ZrIrNi₂Si₄ in Pm by PET-OMat-S (machine-learned potential) → formation energy -0.5 eV atom⁻¹
Nb₂W₃Mo₂ in C2/m by DFT (PBEsol) (remark: doubtful: it includes the strain energy of another functional's geometry) → formation energy 0.0 eV atom⁻¹
CrWMo2As4I4, sheet by DFT (LDA) → formation energy -0.1 eV atom⁻¹
sinoite (Si₂N₂O) by PBE+D3 (remark: doubtful: it includes the strain energy of another functional's geometry) → formation energy -1.6 eV atom⁻¹ [observed: formation enthalpy -925 kJ/mol (sinoite, 298.15 K)]
Cu₂SnS₃ in Cc by DFT (PBE) → formation energy -0.3 eV atom⁻¹ [observed: formation enthalpy -264 kJ/mol (from its formation enthalpy from sulphides)]
SnBi₂Se₃ in Immm by SCAN (remark: doubtful: it includes the strain energy of another functional's geometry) → formation energy -0.2 eV atom⁻¹
Fe₂PtNi in Pmmm by WC (remark: doubtful: it includes the strain energy of another functional's geometry) → formation energy -0.1 eV atom⁻¹
Gd₂O₃ in Ia3̄ by SevenNet-0+D3(BJ) (machine-learned potential) → formation energy -3.6 eV atom⁻¹ [observed: formation enthalpy -433.9 kcal/mol, or -3.763 eV/atom (298 K, combustion calorimetry)]
FeNiSn2 in P6/mmm by DFT (LDA) (remark: doubtful: it includes the strain energy of another functional's geometry) → formation energy -0.1 eV atom⁻¹
RuCuAl₄ in P4/nmm by DFT (PBE) → formation energy -0.3 eV atom⁻¹
BaSrTiZrO6 in Pmmm by MACE-MPA-0 (machine-learned potential) → formation energy -3.3 eV atom⁻¹
Cd₃HgSeTe₃ in Cm by SCAN (remark: doubtful: it includes the strain energy of another functional's geometry) → formation energy -0.4 eV atom⁻¹
W₂MoN₃ in Cm by r²SCAN+D3(BJ)-ATM (remark: doubtful: it includes the strain energy of another functional's geometry) → formation energy -0.3 eV atom⁻¹
TaNbW₁₂ in Cmmm by DFT (PBE) → formation energy 0.0 eV atom⁻¹
ScNi₆C₂Te₂ in Pm by DFT (r2SCAN) (remark: doubtful: it includes the strain energy of another functional's geometry) → formation energy -0.1 eV atom⁻¹
Ta₂O₅ in C2/m by DFT (PBEsol) → formation energy -2.9 eV atom⁻¹ [observed: Ta2O5 (phase not stated): formation enthalpy -488.8 kcal/mol (298 K, combustion calorimetry)]